Simulation summary

Within DFT-r2SCAN, the (110) surface of Ti2RuNi2Al5 in P4/mmm (4.1 Å film) is found to have a net magnetization of 0.2 μB per atom.

Bi₄Se₃O₄ in Amm2, #38 was studied in DFT-PBEsol, where its electron band mass equals 0.38 m_e.

Rb₂Cs₂Au₈AsP₃ in C222, #21 was studied in PET-OMAD-S (machine-learned potential), where its highest phonon frequency at q = 0 for the cell used in the calculation equals 452.1 cm⁻¹ and its ΔH_mix relative to RbCsAu₄P₂ (I4̄m2) and RbCsAu₄As₂ (I4̄m2) equals 2.889 meV per atom.

The (010) surface of ScIn2N3 in Immm (9.3 Å film) was studied in HSEsol, where its calculated minimum direct energy gap equals 1.583 eV.

Within DFT-r2SCAN, intermetallic Ca₂RuGa₃ (101̄0) in P6₃/mmc, #194 (9.5 Å slab) is found to have an electronic DOS in a window of about ±0.2 eV centered on the Fermi energy of 0.554 states/eV per atom.

Within DFT-HSE06, baria (101̄0) in P6₃/mmc, #194 (7.8 Å slab) is found to have an ionization potential of 3.5 eV. In experiments on BaO (Fm-3m), the ionisation energy is 5 eV (photoemission threshold).

A Sn-on-Ge substitution (Sn_Ge) in A15 Cr₃Ge (1 in every 8 substituted) was studied in SCAN+rVV10, where its electronic DOS in a window of about ±0.4 eV centered on the Fermi energy equals 0.747 states/eV per atom.

Zn substituting for Li (site 1 of 2) in hexagonal LiO in P63/mmc (1 in 36) was studied in EV93, where its calculated widest DOS gap near the Fermi level E_F equals 1.859 eV and its calculated electronic gap between occupied and empty levels equals 0.059 eV. As measured, undoped LiO (P63/mmc) has an optical gap of 3.0 eV (powder, 295 K, UV/Vis diffuse reflectance).

The (11-20) surface of Ta4AuSiC2 in P-6m2 (6.3 Å film) was studied in DFT-HSE06 (remark: doubtful: it includes the strain energy of another functional's geometry), where its surface energy per unit area equals 2.7 J/m2.

The (100) face of indium gallium antimonide (In₅GaSb₆) in C2, #5 (6.8 Å slab) was studied in DFT-PBEsol, where its electron affinity (EA) equals 4.4 eV.

cobalt nickel silicide (CoNiSi) in Pnma, #62 was studied in PBEsol+SOC, where its electronic DOS in a window of about ±0.4 eV centered on the Fermi energy equals 0.789 states/eV per atom.

The (001) face of nickel vanadium sulfide (NiV₂S₄) in C2/m, #12 (10.4 Å slab) was studied in DFT-r2SCAN, where its electronic DOS in a window of about ±0.2 eV centered on the Fermi energy equals 0.752 states/eV per atom.